First-principles data

We ran r²SCAN on orthorhombic CuMn₂O₄ (copper manganite) (Imma) and found that its volume is 10.6 Å³ per atom. In the lab, CuMn2O4 (Fd-3m) shows a volume of 10.25 Å³/atom (diffraction).

When orthorhombic CsLuInF₇ (Amm2) is calculated with HSE, the volume is 16.6 Å³ per atom.

When orthorhombic BaSrNp₂O₆ (Cmmm) is calculated with r²SCAN, the volume is 16.6 Å³ per atom.

When cubic Na₂PtBr₆ (sodium hexabromoplatinate) (Fm-3m) is calculated with r²SCAN+rVV10, the volume is 28.6 Å³ per atom.

We ran r²SCAN on rhombohedral Li₃LuF₆ (R-3) and found that its volume is 11.2 Å³ per atom.

When triclinic Cr₃F₈ (P-1) is calculated with r²SCAN+U, the volume is 13.0 Å³ per atom.

We ran r²SCAN on VRe5B3 (P2) (no spin) and found that its volume is 11.3 Å³ per atom.

We ran r²SCAN on hexagonal NaPtAs (P6₃/mcm) and found that its volume is 21.6 Å³ per atom.

When BeSiS3 (C2221) is calculated with r²SCAN, the volume is 18.2 Å³ per atom.

When Fe2V3O8 (Cmc21) is calculated with r²SCAN+U, the volume is 10.8 Å³ per atom.

When gamma′-Fe₃PdN is calculated with GGA-PBE, the volume is 11.4 Å³ per atom.

We ran r²SCAN on Mn2CdP2 (P-3m1) and found that its volume is 18.2 Å³ per atom.

When triclinic LaGdCoAlO₆ (P-1) is calculated with r²SCAN+U, the volume is 10.7 Å³ per atom.

We ran r²SCAN on tetragonal CaYbAs (I4/mmm) and found that its volume is 26.4 Å³ per atom.

We ran GGA-PBE on tetragonal Li₄Zn₃O₅ (I-4m2) and found that its volume is 10.3 Å³ per atom.

We ran r²SCAN+U on Ca2Fe3O7 (C2/m) and found that its volume is 10.7 Å³ per atom.